First-principles data

Within SevenNet-l3i5 (machine-learned potential), Ti2FeIr2PdZnGa (space group I212121) (+1.2% uniaxial strain along [100]) (remark: doubtful: it relaxed to a cell whose proportions differ from the given one's by over 8%) is found to have a volume of 14.2 Å³/atom.

S (space group I4/mmm) (at p = 2 GPa) was studied in HSE06+D3(BJ), where its density of states within about 0.2 eV of the Fermi level equals 0.236 states/eV per atom and its mean Fermi velocity equals 11.82 10⁵ m/s.

RhAl2 (space group Fm-3m) was studied in rSCAN, where its volume equals 16.6 Å³/atom.

Within hybrid DFT (HSE06), Au2Ag2Sn (space group C2/c) is found to have a formation energy of -0.07 eV/atom.

Within r2SCAN+D3(BJ), TiS2 (space group P63/mmc) is found to have a reflectance at 589 nm of 27.65 %, a refractive index at 589 nm of 2.857, an extinction coefficient at 589 nm of 0.959, a refractive index at 193 nm of 1.221 and an extinction coefficient at 193 nm of 1.822. Measurements on TiS2 (P-3m1) find a refractive index of 3.79 (at 589 nm, only one index listed).

Within MACE-MPA-0 (machine-learned potential), ZrNiGe4 (space group P4/mmm) (-1% isotropic strain within the (001) plane) (remark: doubtful: it relaxed to a cell whose proportions differ from the given one's by over 8%) is found to have an energy relative to the unstrained cell of 0.789 meV/atom and a mean in-plane stress, positive in tension of -0.663 GPa.

Mg4SeSTe2 (space group Ama2) was studied in DFT-PBEsol, where its mean electron effective mass equals 0.21 m_e.

ordered Hf0.2Ti0.8S2 (space group P-3m1) ((0001) biaxial strain, ε_∥ = +3%, ε_⊥ = 0) was studied in HSE06+D3(BJ), where its calculated smallest direct gap equals 1.141 eV.

Pt4Cu3 (space group I4/mmm) was studied in PET-MAD-S 1.6 (machine-learned potential), where its volume equals 13.8 Å³/atom.

Within DFT (r2SCAN), V2OF5 (space group C2) (-2.4% biaxial strain in the (001) plane) is found to have a net magnetic moment of 0.38 μB/atom.

Within hybrid DFT (HSE06), CaPtO3 (space group P6322) is found to have a lattice constant a of 5.395 Å, a lattice constant c of 5.460 Å, a density of 6.832 g/cm³ and a mean distance to the nearest neighbour of 2.092 Å.

NbW5Mo (space group Fmm2) was studied in hybrid DFT (HSE06), where its volume equals 16.0 Å³/atom.

CsLaSTe (space group R3m) (-2.4% isotropic strain within the (0001) plane) was studied in DFT-PBEsol, where its volume equals 35.0 Å³/atom.

Within PET-OMat-S (machine-learned potential), Lu2S2Te (space group P-3m1) is found to have a bulk modulus of 67 GPa.

ScTi3Co8 (space group R3m) was studied in MACE-MPA-0 (machine-learned potential), where its bulk modulus equals 174 GPa.

Within SevenNet-0 (machine-learned potential), CaCu2Sn2 (space group P4/nmm) is found to have an energy relative to the C2/m structure of 24.31 meV/atom.

51R-SiC (uniaxial [0001] strain of +3.6%) was studied in MACE-MPA-0+D3(BJ) (machine-learned potential), where its volume equals 10.7 Å³/atom. When unstrained SiC (51-layer polytype, R3m) is measured, the volume is 10.34 Å³/atom (diffraction).

Within DFT (r2SCAN), Mo3Cu (space group Pm-3n) (at the lattice parameters of Mo3Pt) is found to have a density of states within about 0.2 eV of the Fermi level of 0.793 states/eV per atom.

Within DFT (r2SCAN), Ir2Ga5 (space group C2/c) (uniaxial [010] strain of -3%) is found to have a longest distance from Ga to its first shell of neighbours of 3.058 Å and a mean transverse strain of 0.756 %.

UPd2Si2 (space group I4/mmm) was studied in PBEsol+SOC, where its density of states within about 0.4 eV of the Fermi level equals 1.373 states/eV per atom, its largest spin moment on one atom equals 1.607 μB and its largest orbital moment on one atom, in size equals 2.318 μB. Experimentally, UPd2Si2 (I4/mmm) has an ordered moment of 2.2 μB (for U, give or take 0.1, at 5 K, by neutron diffraction, on a single crystal).

Within DFT (r2SCAN), TaCo2Al5 (space group I4/mmm) (at p = 3 GPa) is found to have a volume of 13.2 Å³/atom.

Within DFT-PBEsol, WZnAl2 (space group I-4m2) is found to have a volume of 14.4 Å³/atom.

MgCrSi4O10 (space group P4/ncc) was studied in PBEsol+SOC, where its largest spin moment on one atom equals 3.550 μB and its largest orbital moment on one atom, in size equals 0.040 μB.

Ag4CuIn3 (space group P3m1) was studied in DFT (r2SCAN), where its lattice constant a equals 3.107 Å, its lattice constant c equals 18.18 Å, its density equals 9.170 g/cm³ and its mean distance to the nearest neighbour equals 2.841 Å.

Within rVV10, C4H8N3O4P (space group P1) (at 3 GPa) is found to have a volume of 8.4 Å³/atom. Measurements on C4H8N3O4P (P1) at ambient pressure find a volume of 9.61 Å³/atom (293 K, diffraction).

AuGaGeSe4 (space group I-4) was studied in DFT-PBEsol, where its mean electron effective mass equals 0.08 m_e.

Within LDA+SOC, NiCoPd3Al (space group P-6m2) is found to have a net magnetic moment of 0.38 μB/atom.

Within SCAN+rVV10, SrPd4O8 (space group R-3m) (remark: doubtful: the cells may be in different spin or electronic states, so their differences needn't come from the stated change) is found to have a density of states within about 0.4 eV of the Fermi level of 0.776 states/eV per atom.

Au3Sn (space group Fm-3m) was studied in DFT (r2SCAN), where its lowest optical phonon at the zone centre (negative if imaginary) equals 74.20 cm⁻¹.

Within optB86b-vdW, Rh7Sn3 (space group C2/m) is found to have a density of states within about 0.2 eV of the Fermi level of 0.666 states/eV per atom.

Within DFT (r2SCAN), In2Al5N6As (space group R3m) is found to have a density of 4.691 g/cm³, a mean distance to the nearest neighbour of 1.943 Å, a lattice constant a of 3.306 Å, a lattice constant c of 58.74 Å and a mean distance from the N site to its 4 nearest neighbours of 2.004 Å.

Within r2SCAN+SOC, Hf2Nb2WC5 (space group R3m) (R3m order with 20% unlike pairs) is found to have a calculated band gap of 0.00 eV.